DFT results

We ran SCAN on L10 CoPd and found that its computed bandgap is 0.00 eV. As measured, Pd0.5Co0.5 (alloy) has a band gap of 0 eV (metallic, no gap).
We ran GW (G0W0 from PBE) on CsRbHfF<sub>6</sub> [#156] and found that its computed bandgap is 10.30 eV.
When CdZnSSe [#187] is calculated with rev-vdW-DF2, the computed bandgap is 0.38 eV. In experiments on Cd0.5Zn0.5S0.5Se0.5 (wurtzite, P63mc), the band gap is 2.45 eV (film, 300 K, optical transmission).
We ran HSE06@PBE on Hg<sub>2</sub>TeO<sub>3</sub> [#28] (pressure: 2 GPa) (remark: doubtful: the step to a band edge, which was taken from another method's bands, may not hold here) and found that its computed bandgap is 2.47 eV.
When GePb<sub>7</sub>C<sub>7</sub>Sn [#156] is calculated with DFT (PBEsol), the computed bandgap is 0.00 eV.
When half-Heusler ZrNiSn is calculated with GW (G0W0 from PBE) (remark: doubtful: the step to a band edge, which was taken from another method's bands, may not hold here), the computed bandgap is 1.01 eV. Measurements on it find a band gap of 0.5 eV (half-Heusler, single crystal, angle-resolved photoemission spectroscopy).
We ran DFT (PBEsol) on ordered Ga<sub>0.5</sub>In<sub>0.5</sub>As [#12] (with the lattice vectors of GaInSb<sub>2</sub>) and found that its computed bandgap is 0.00 eV. Experimentally, unstrained Ga0.5In0.5As (alloy, F-43m) has a band gap of 0.81 eV.
We ran GW (G0W0 from PBEsol) on ordered Ge<sub>0.5</sub>Si<sub>0.5</sub>O<sub>2</sub> [#5] (pressure: 6 GPa) and found that its computed bandgap is 7.24 eV.
When ordered Mg<sub>0.25</sub>Zn<sub>0.75</sub>O [#8] is calculated with HSE06 hybrid DFT, the computed bandgap is 2.96 eV. As measured, Mg0.25Zn0.75O (alloy, P63mc) has a band gap of 3.83 eV (film, optical absorption).
We ran HSE06@PBE on ordered In<sub>0.75</sub>Ga<sub>0.25</sub>Se [#156] (under uniaxial strain of +1% in the [11-20] direction) and found that its computed bandgap is 0.91 eV.
We ran HSE06 hybrid DFT on ordered In<sub>0.25</sub>Al<sub>0.75</sub>N [#156] (with the lattice vectors of InGa<sub>3</sub>N<sub>4</sub>) and found that its computed bandgap is 2.37 eV.
We ran DFT-LDA on CoCuAl2 [Cmmm] and found that its computed bandgap is 0.00 eV.